SrAgTeF (P4/nmm), Bi substituting for Te, 1 in 8 by r2SCAN -> length of lattice vector a 4.322 Å, c lattice constant 9.797 Å, average of the 4 shortest interatomic distances from the doping site 2.873 Å, volumetric strain based on volume per atom 0.594 %
SSe3TaW (P-6m2, #187) by r2SCAN+rVV10 -> length of lattice vector a 3.343 Å, c lattice constant 25.74 Å
CuGa2Pd3 (P4/mmm, #123), Au on the Cu site, 1-in-4 replacement by r2SCAN -> length of lattice vector a 3.163 Å, c lattice constant 8.582 Å, average of the 10 shortest interatomic distances from the doping site 2.750 Å, volumetric strain based on volume per atom 2.106 %
AuGa2RhSr (P4/nmm, #129) by r2SCAN -> length of lattice vector a 4.392 Å, c lattice constant 10.44 Å
CoCuIn2 (P4/mmm, #123) by r2SCAN -> length of lattice vector a 3.208 Å, c lattice constant 6.158 Å
Sr3InCrO6 (R-3c) by r2SCAN (remark: not the ground state) -> length of lattice vector a 9.688 Å, c lattice constant 11.17 Å
stannite Cu2HgSiTe4 (I-42m, #121), Pd on the Hg site, 1-in-4 replacement by r2SCAN -> length of lattice vector a 6.131 Å, c lattice constant 11.72 Å, average of the 4 shortest interatomic distances from the doping site 2.656 Å, volumetric strain based on volume per atom -1.735 %
α′-Ag3In (Pm-3m) by r2SCAN -> length of lattice vector a 4.187 Å, volumetric mass density 9.916 g cm⁻³, mean NN distance 2.961 Å, minimum atomic pair distance r_min 2.961 Å; vs measured: a = 4.144 Å (diffraction)
ordered Hf0.5Zr0.5Al2 (F-43m, #216), W on the Zr site, 1-in-4 replacement by r2SCAN -> length of lattice vector a 7.406 Å, average of the 16 shortest interatomic distances from the doping site 3.078 Å, volumetric strain based on volume per atom -2.435 %
Se2TaTe2Zr (C2/m, #12) by r2SCAN+D3(BJ) -> length of lattice vector a 6.469 Å, lattice parameter b 3.735 Å, c lattice constant 12.97 Å, volumetric mass density 7.263 g cm⁻³, mean NN distance 2.738 Å, average distance from Ta to its 6 nearest neighbors 2.796 Å
BaSc2Te4 (Cmcm, #63), Pb on the Sc site, 1-in-8 replacement by r2SCAN -> length of lattice vector a 4.384 Å, lattice parameter b 14.13 Å, c lattice constant 15.01 Å, average of the 6 shortest interatomic distances from the doping site 3.172 Å, volumetric strain based on volume per atom 2.261 %
InGaZnO4 (R3m), Na substituting for Ga, 1 in 4 by r2SCAN -> length of lattice vector a 3.368 Å, c lattice constant 25.23 Å, average of the 5 shortest interatomic distances from the doping site 2.156 Å, volumetric strain based on volume per atom 1.347 %